{"formula": "tetragonal Sn2CaPbO6", "sg": "P4/mmm, No. 123", "xc": "DFT-PBEsol", "calculated energy gap [eV]": 1.13}
{"formula": "rhombohedral ordered Sn0.2Ge0.1Si0.7", "sg": "R3m, No. 160", "case": "under biaxial strain of +1.5% in the (0001) plane", "xc": "DFT (r2SCAN)", "a-axis length [angstrom]": 4.080, "c-axis lattice parameter [angstrom]": 49.10, "crystal density [g/cm^3]": 3.565, "mean nearest-neighbor separation [angstrom]": 2.411, "shortest Ge–X distance (X in the first shell) [angstrom]": 2.471, "longest Ge–X distance (X = first-shell neighbor) [angstrom]": 2.649}
{"formula": "hexagonal ordered Ta0.4Nb0.6N", "sg": "P-6m2, No. 187", "xc": "DFT-PBEsol", "formation enthalpy [eV per atom]": -1.37}
{"formula": "MnSe", "sg": "R-3m", "xc": "PBEsol+U", "highest spin moment of any atom [Bohr magnetons]": 4.487}
{"formula": "monoclinic NbTi7N8", "sg": "C2/m, No. 12", "xc": "DFT-PBE", "electronic density of states near the Fermi level (within about 0.4 eV) [states/eV per atom]": 0.422}
{"formula": "orthorhombic FeRh", "sg": "Cmmm, No. 65", "xc": "DFT (LDA)", "cell volume per atom [A^3/atom]": 12.4, "experiment": "FeRh (Pm-3m): volume 13.41 Å³/atom (diffraction)"}
{"formula": "trigonal ordered In0.5Al0.5N", "sg": "P3m1, No. 156", "case": "+1% uniaxial deformation along [0001]", "xc": "DFT-PBEsol", "remark": "doubtful", "ε(0)": 11.1}
{"formula": "cubic CrAgK2F6", "sg": "Fm-3m, No. 225", "xc": "PBE+U", "a-axis length [angstrom]": 8.696}
{"formula": "orthorhombic ordered W0.5Mo0.5O3", "sg": "Pmm2, No. 25", "case": "+3% uniaxial deformation along [100]", "xc": "HSE06@PBE", "calculated direct gap Eg,dir [eV]": 2.357}
{"formula": "fluorite-type CuAl2", "xc": "DFT-PBEsol", "elastic stiffness coefficient c44 [GPa]": 65.51, "Poisson's ratio (Voigt–Reuss–Hill average)": 0.257, "longitudinal sound velocity vl (polycrystalline) [km s⁻¹]": 6.599, "transverse acoustic velocity vT in polycrystalline form [km s⁻¹]": 3.772, "elastic-constant Debye temperature TD [K]": 498.5, "experiment": "CuAl2 (I4/mcm): Poisson's ratio 0.34 (4.2 K, ultrasonic pulse-echo), Debye temperature 402 K (single crystal, from elastic constants, pulse-echo-overlap elastic constants at 4.2 K)"}
{"formula": "monoclinic ordered Ga1.5Al0.5O3", "sg": "Cm, No. 8", "case": "+1% uniaxial deformation along [010]", "xc": "DFT-PBEsol", "cell volume per atom [A^3/atom]": 10.3}
{"formula": "monoclinic Ni2BaAs2", "sg": "C2/m, No. 12", "case": "under biaxial strain of +1.2% in the (001) plane", "xc": "DFT-PBE", "electronic density of states near the Fermi level (within about 0.2 eV) [states/eV per atom]": 0.724}
{"formula": "SnMgS2", "case": "atomically thin sheet, +2% uniaxial strain along the shortest lattice vector", "xc": "DFT (r2SCAN)", "remark": "doubtful", "E_vac − E_CBM [eV]": 4.47}
{"formula": "trigonal AlBN2", "sg": "P3m1, No. 156", "case": "4 GPa", "xc": "DFT-PBEsol", "a-axis length [angstrom]": 2.835, "c-axis lattice parameter [angstrom]": 4.651, "crystal density [g/cm^3]": 3.376, "mean nearest-neighbor separation [angstrom]": 1.634, "shortest Al–X distance (X in the first shell) [angstrom]": 1.794, "longest Al–X distance (X = first-shell neighbor) [angstrom]": 1.882}
{"formula": "tetragonal ordered GaAs0.5Sb0.5", "sg": "P-4m2, No. 115", "case": "1 GPa", "xc": "PBE+D4", "cell volume per atom [A^3/atom]": 25.4}
{"formula": "hexagonal Sn3Cu5", "sg": "P-6m2, No. 187", "xc": "SevenNet-l3i5 (machine-learned potential)", "lowest optical phonon frequency at Γ (imaginary shown as negative) [cm-1]": -31.76}